Computed values

We ran PET-OMat-S (machine-learned potential) on HfZr5N6 in P-6m2, no. 187 and found that its volume is 12.1 Å^3/atom.

We ran PBE0@PBE on a two-dimensional structure of Mo3S4Te2 (-1.6% uniaxial strain along a shortest lattice vector) and found that its computed energy gap is 2.73 eV.

When face-centered cubic titanium is calculated with GGA-PBEsol, the N(EF) is 1.653 states/eV per atom, the mean Fermi speed is 3.591 10⁵ m/s and the total-energy difference E − E_P6/mmm is 70.26 meV atom⁻¹.

We ran GGA-PBE on Sr3Hf2SnO9 in P4/mmm, no. 123 and found that its average electron effective mass is 0.42 m₀.

We ran PET-MAD-S 1.6 (machine-learned potential) on Na2SrCdSb2 in Pmc21 (remark: without LO-TO splitting) and found that its maximum zone-center phonon frequency (no LO-TO splitting) is 196 cm⁻¹.

When Ba3Nb2SnO9 in P4/mmm, no. 123 is calculated with MACE-MPA-0 (machine-learned potential) (remark: without LO-TO splitting), the maximum zone-center phonon frequency (no LO-TO splitting) is 523 cm⁻¹.

We ran r²SCAN on LaSi2NbO8 in I-4m2, no. 119 (+2.25% biaxial strain in the (001) plane) and found that its computed minimum direct band gap is 2.496 eV.

In the lab, InAs0.50Sb0.50 (alloy, zinc blende, F-43m) shows a band gap of 0.11 eV (film, 5 K, magneto-infrared transmission). We ran PBEsol+D3(BJ) on In2AsSb in P-4m2, no. 115 (-2.25% biaxial strain in the (100) plane) and found that its computed energy gap is 0.00 eV.

In the lab, GeS (Pnma) shows a density of 4.24 g/cm³ (orthorhombic) and a = 10.47, b = 3.64, c = 4.3 Å (295 K, on the paper's own axes). When orthorhombic GeS in Pnma is calculated with rev-vdW-DF2, the mass density is 4.157 g/cm3, the ⟨dNN⟩ is 2.458 Å, the a-axis lattice constant is 10.60 Å, the length of lattice vector b is 3.688 Å, the cell length c is 4.280 Å and the average distance from the Ge site to its 3 nearest neighbors is 2.464 Å.

We ran GGA-PBEsol on Sc2GaAl3N6 in Cm (-1% uniaxial strain along [100]) and found that its average electron effective mass is 0.43 m₀.

When Ni4AgCuSn2 in R-3m, no. 166 (+1.5% biaxial strain in the (10-10) plane, other dimensions held) is calculated with GGA-PBEsol, the electronic DOS in a window of about ±0.2 eV centered on the Fermi energy is 0.602 states/eV per atom.

When Eu10RuAu3 in P63/mmc is calculated with PBE+U, the volume is 33.2 Å^3/atom.

We ran PBE+D3(BJ) on HfSeTe in P3m1, no. 156 (+1% uniaxial strain along [11-20]) and found that its volume is 26.5 Å^3/atom.

When CaOsO3 in I4/mcm is calculated with SevenNet-l3i5 (machine-learned potential), the volume is 11.9 Å^3/atom.

We ran GGA-PBEsol on cubic lithium bismuthide (-1.5% uniaxial strain along [111]) (remark: without LO-TO splitting) and found that its maximum zone-center phonon frequency (no LO-TO splitting) is 341 cm⁻¹.

When FeNi in Pm-3m, no. 221 is calculated with GGA-PBEsol, the formation energy from the elements is 0.11 eV/atom.